Simulation summary

r2SCAN shifted to the HSE06 gap gives N5 Np1 Ta2 (Cmcm) a refractive index at long wavelengths of 2.98, an electronic permittivity of 8.90, a refractive index at 589 nm of 3.44, a birefringence at long wavelengths of 0.195, a birefringence at 589 nm of 0.440 and an onset of direct absorption at 1 per μm of 2.08 eV. r2SCAN meta-GGA predicts that Ba6 Ga1 Ir1 (Pm) has a nearest neighbours (Ir–Ga) of 2.50 Å, a nearest neighbours (Ba–Ir) of 2.94 Å, a nearest neighbours (Ba–Ga) of 3.41 Å and a nearest neighbours (Ba–Ba) of 3.75 Å. r2SCAN+U shifted to the HSE06 gap gives Ga1 Ni1 O4 Sc1 (Imma) an onset of direct absorption at 1 per μm of 4.96 eV, a calculated onset above band gap of 0.90 eV, an onset of direct absorption at 10 per μm of 5.27 eV, a direct absorption at 589 nm of 0.00 per μm and an efficiency of an ideal solar cell 0.5 μm thick by direct absorption of 0.0 %. r2SCAN shifted to the HSE06 gap predicts that Ba2 Fe1 N2 (C2/m) has a refractive index at long wavelengths of 2.87, an electronic permittivity of 8.23, a refractive index at 589 nm of 3.09, a birefringence at long wavelengths of 0.581, a birefringence at 589 nm of 0.375 and an onset of direct absorption at 1 per μm of 1.48 eV. r2SCAN+rVV10 predicts that Bi1 Ga1 Se3 (Ama2) (remark: elastically unstable) has a density of 5.92 g/cm³. r2SCAN meta-GGA predicts that Ag1 Al5 Co4 (P4/mmm) has a volume of 12 Å³ per atom. r2SCAN meta-GGA predicts that Y7GeS5 (Cmcm) has a field gradient Vzz (Ge) of -8.46 ×10²¹ V/m², a field gradient's asymmetry (Ge) of 0.81, a quadrupole coupling size (Ge) of 40.1 MHz and a highest NQR line (Ge) of 6.31 MHz. r2SCAN meta-GGA predicts that Mg1 Rh5 Sc6 (Immm) has an elastic constant (C11) of 191 GPa, an elastic constant (C12) of 97.0 GPa, an elastic constant (C13) of 90.2 GPa, an elastic constant (C22) of 188 GPa, an elastic constant (C23) of 92.2 GPa and an elastic constant (C33) of 198 GPa. HSE06 hybrid DFT predicts that C8H8Br2O (P21) has a calculated least direct gap of 4.64 eV and a calculated band gap with spin-orbit coupling of 4.62 eV. r2SCAN meta-GGA predicts that Ca3 Cu4 Ga2 (C2/m) has a colour CIELAB (L*) of 82, a colour CIELAB (a*) of -1, a colour CIELAB (b*) of 2 and a colour CIELAB (C*) of 2. Experiment gives Ba0.25Sr0.75TiO3 (alloy, Pm-3m) a band gap of 3.4 eV (film, UV-vis spectrophotometry). HSE06 hybrid DFT gives BaSr3Ti4O12 (I4mm) a calculated band gap of 3.3 eV. r2SCAN+rVV10 predicts that C6H8N12Zn (P-1) has a shear modulus of 6.8 GPa, a Young's modulus of 17.9 GPa, a Poisson ratio of 0.33, a density of 1.90 g/cm³, a hydrostatic bulk modulus of 16.4 GPa and a universal anisotropy index of 1.7. r2SCAN+rVV10 gives C3H6N14O2 (P-1) an electron effective mass of 10.00 electron masses. r2SCAN+rVV10 gives PtP4F12 (I-43m) a volume of 15 Å³ per atom. r2SCAN meta-GGA predicts that Ir1 Pd3 Pt12 (P4/mmm) has a mean interband ε2 from 800 to 2500 nm of 66. r2SCAN meta-GGA gives In3 Pd2 Sr4 (C2/m) an absorption of a small sphere in water (400 to 700 nm) of 35 μm²/μm³ and an absorption of a small sphere in water (700 to 1350 nm) of 5.4 μm²/μm³.